Q: What does rVV10 give for CdI2-type GeI₂?
A: The volume per atom is 36.4 Å^3/atom.
In experiments on GeI2 (P-6m2), the volume is 32.94 Å³/atom (diffraction).

Task: estimate the DFT (LDA) result for SrAg2Se2 in P-3m1.
Answer: volume per atom 22.8 Å^3/atom

Q: What does DFT-HSE06 give for BeZn₂SeS₂ in P3m1, no. 156?
A: The ω_max(Γ) of the simulation cell is 547.3 1/cm.

Q: What does DFT-r2SCAN give for W₂AlRh in Pmm2, no. 25?
A: The calculated density is 13.78 g/cm3, the average nearest-neighbour interatomic distance is 2.629 angstrom, the unit-cell edge length a is 2.749 angstrom, the cell parameter along the b axis is 4.453 angstrom, the length of lattice vector c is 4.897 angstrom and the average distance from the Al site to its 12 nearest neighbors is 2.764 angstrom.

Q: What does DFT-r2SCAN give for CaS₃ in Aea2, no. 41?
A: The average electron effective mass is 0.74 m0.

Q: What does MS-B86bl give for RuCoNiAl₃ in P4mm, no. 99 ((001) biaxial strain, ε = -1%)?
A: The D(E) averaged from about 0.2 eV below to about 0.2 eV above E_F is 0.341 states/eV per atom, the elastic strain energy is 2.716 meV per atom and the direction-averaged in-plane stress σ_ip (positive for tension) is -3.569 GPa.

Q: What does DFT-HSE06 give for Pb₂SnSTe₂ in Imm2, no. 44?
A: The volume per atom is 31.3 Å^3/atom.

Task: estimate the Stillinger-Weber (force field) result for CdZn₂S₂Se in C222, no. 21 (+1.5% (001) biaxial strain, out-of-plane dimension fixed) (remark: doubtful: it relaxed to a cell whose proportions differ from the given one's by over 8%).
Answer: lowest optical phonon frequency at Γ (imaginary shown as negative) 59.63 1/cm